Experimentally, Be2SiO4 (R-3) has a band gap of 8.5 eV (single crystal, 300 K, estimate from VUV reflection and luminescence excitation spectra). evGW0 from r2SCAN predicts that beryllium orthosilicate (Be2SiO4) (space group Pc, no. 7) has a lowest direct quasiparticle bandgap at the evGW₀ level of 10.02 eV.
evGW0 from r2SCAN gives RbSiNH4F14 (space group I-4) a lowest direct quasiparticle bandgap at the evGW₀ level of 11.38 eV.